DFT results

## Co5Ir (C2/m, No. 12), +1% axial strain in the [100] direction
SevenNet-0 (machine-learned potential) results
strain energy per atom: 0.802 meV atom⁻¹
uniaxial stress (+ tensile, − compressive): 2.190 GPa

## MoNbP4Ta2 (P3m1, No. 156), +1.5% (0001) biaxial strain
PBEsol results
average volume per atom: 15.5 Å³ per atom

## ordered Si0.5Sn0.5 (Fm-3m, No. 225)
PBE results
remark: doubtful: it includes the strain energy of another functional's geometry
relative energy E_rel (reference: P3m1 structure): 204.7 meV atom⁻¹

## MoS3 (molybdenum(VI) sulfide), freestanding sheet, biaxial in-plane strain ε = +1%
PBEsol results
theoretical band gap Eg: 0.54 eV

## ZnCdTe2 (P4/mmm)
SCAN results
density of electronic states g(E) within roughly 0.2 eV on either side of the Fermi level: 0.450 states/eV per atom
average Fermi velocity: 5.054 10⁵ m/s

## NaNbO3 (sodium metaniobate) (R3c, No. 161)
PBEsol results
low-frequency dielectric constant: 53.4
expt.: NaNbO3 (perovskite, Pbcm): static permittivity 350

## RuCo3Si8 (Cmmm)
PBEsol results
average volume per atom: 13.2 Å³ per atom

## Au2Bi4NdY (P4mm, No. 99)
MACE-MPA-0 (machine-learned potential) results
formation energy: -0.56 eV atom⁻¹

## TaAs (P-6m2)
LDA results
density of electronic states g(E) within roughly 0.2 eV on either side of the Fermi level: 0.142 states/eV per atom

## ordered Ge0.8Si0.2 (Imma, No. 74)
PBEsol results
remark: doubtful: the gap is so narrow that the bands may be inverted
me*: 0.14 m₀

## Pb4MgS4Se (Cm)
PBEsol results
me*: 0.22 m₀

## ordered SnTe0.5S0.5 (P4/mmm, No. 123)
PBE results
compression modulus: 45 GPa

## rocksalt magnesium monoxide
LDA results
average volume per atom: 9.2 Å³ per atom
expt.: volume 9.34 Å³/atom (diffraction)

## AlB2InN4 (Pm, No. 6), +1% (010) biaxial strain
r²SCAN results
a: 5.036 Å
cell length b: 2.746 Å
lattice parameter c: 6.180 Å
density ρ: 4.365 g/cm³
nearest-neighbor distance averaged over all atoms: 1.623 Å
shortest bond length from B to its first coordination sphere: 1.468 Å

## B2CoMnPt2 (Cm, No. 8), +2.4% (001) biaxial strain
PBEsol results
a: 7.680 Å
cell length b: 4.622 Å
lattice parameter c: 5.283 Å
density ρ: 13.47 g/cm³
nearest-neighbor distance averaged over all atoms: 2.144 Å
shortest bond length from B to its first coordination sphere: 1.948 Å

## B2 NbRu (Pm-3m, No. 221)
PBE results
remark: doubtful: it includes the strain energy of another functional's geometry
formation energy: -0.16 eV atom⁻¹

## VCr2N3 (R32)
SevenNet-l3i5 (machine-learned potential) results
remark: without LO-TO splitting
ω_max(Γ): 612 cm^-1

## PtCoO2 (R-3m), +0.75% biaxial strain in the (11-20) plane
revPBE results
theoretical band gap Eg: 0.00 eV
expt.: unstrained PtCoO2 (delafossite 3R, R-3m): band gap 0 eV (metallic, no gap)

## SnTe4Zn3 (P4/mmm, No. 123), P = 2 GPa
PBE results
density of electronic states g(E) within roughly 0.2 eV on either side of the Fermi level: 0.309 states/eV per atom

## B2 MgSc (Pm-3m, No. 221)
PBEsol results
average volume per atom: 22.6 Å³ per atom

## tetragonal barium dioxide, +0.8% (100) biaxial strain
MACE-MPA-0 (machine-learned potential) results
average volume per atom: 17.6 Å³ per atom
expt.: unstrained BaO2 (I4/mmm): volume 16.33 Å³/atom (diffraction)

## Ba2Hf3O9Pb (P4/mmm, No. 123)
PBE results
remark: doubtful
directionally averaged hole effective mass (harmonic mean): 1.711 m₀

## AlCdZr4 (P-6m2, No. 187)
PET-OMAD-S (machine-learned potential) results
remark: without LO-TO splitting
ω_max(Γ): 282 cm^-1

## Ge4HfN8Si (C2/m, No. 12)
HSE06@PBE results
theoretical smallest direct gap: 2.244 eV